{"compound": "rock-salt TlBr", "space_group": "Fm-3m", "system": "+2.4% uniaxial strain along [001]", "lab value": "unstrained TlBr (CsCl structure, Pm-3m): smallest direct gap = 3.02 eV (4.2 K, X6+ to X6-)", "method": "HSE06@PBE", "computed direct gap Eg,dir [eV]": 2.574}
{"compound": "monoclinic ZrO₂", "space_group": "C2/m", "lab value": "ZrO2 (monoclinic, P21/c): smallest direct gap = 5.3 eV (electron energy loss spectroscopy)", "method": "HSE06@PBE", "computed direct gap Eg,dir [eV]": 6.628}
{"compound": "rhombohedral SnPbP₂", "space_group": "R3m", "method": "r²SCAN+rVV10", "computed direct gap Eg,dir [eV]": 0.989}
{"compound": "rhombohedral TiHfInCuO₆", "space_group": "R3", "method": "PBE0", "computed direct gap Eg,dir [eV]": 3.225}
{"compound": "Li4YTaO6", "space_group": "C2", "method": "PBE0@PBE", "computed direct gap Eg,dir [eV]": 6.593}
{"compound": "HfTiSnSiO8", "space_group": "I-4m2", "method": "DFT-HSE06", "computed direct gap Eg,dir [eV]": 4.453}
{"compound": "rhombohedral CdBe₃S₂Se₂", "space_group": "R3m", "system": "in the Be₃ZnS₂Se₂ lattice", "method": "DFT-PBE", "computed direct gap Eg,dir [eV]": 1.796}
{"compound": "rhombohedral YNaF₄", "space_group": "R3̄m", "method": "DFT-r2SCAN", "computed direct gap Eg,dir [eV]": 7.886}
{"compound": "K2SbNbO6", "space_group": "Pmm2", "method": "PBE0@PBE", "computed direct gap Eg,dir [eV]": 3.862}
{"compound": "SrTiN2", "space_group": "P4/nmm", "system": "at 15 GPa", "lab value": "SrTiN2 (P4/nmm) at ambient pressure: band gap = 1.63 eV (polycrystal, optical absorption edge)", "method": "DFT-HSE06", "computed direct gap Eg,dir [eV]": 1.713}
{"compound": "zinc-blende AlP", "space_group": "F4̄3m", "lab value": "smallest direct gap = 3.62 eV (experimental value from Madelung's handbook)", "method": "DFT-PBEsol", "computed direct gap Eg,dir [eV]": 3.122}
{"compound": "ScInO3", "space_group": "R32", "method": "DFT-r2SCAN", "computed direct gap Eg,dir [eV]": 3.750}
{"compound": "hexagonal BN", "system": "uniaxial strain ε = -2% along [112̄0]", "lab value": "BN (hexagonal (h-BN), P63/mmc): smallest direct gap = 6.45 eV (film, doped, 300 K, photocurrent excitation spectroscopy)", "method": "HSE06@PBE", "computed direct gap Eg,dir [eV]": 4.902}
{"compound": "tetragonal NbTaY₂O₈", "space_group": "P4̄m2", "method": "HSE06@PBE", "computed direct gap Eg,dir [eV]": 4.321}
{"compound": "monoclinic Al₃Ga₃In₂N₈", "space_group": "Cm", "method": "DFT-PBE", "computed direct gap Eg,dir [eV]": 1.282}
{"compound": "SnSSe", "system": "isolated sheet", "method": "PW91", "computed direct gap Eg,dir [eV]": 0.894}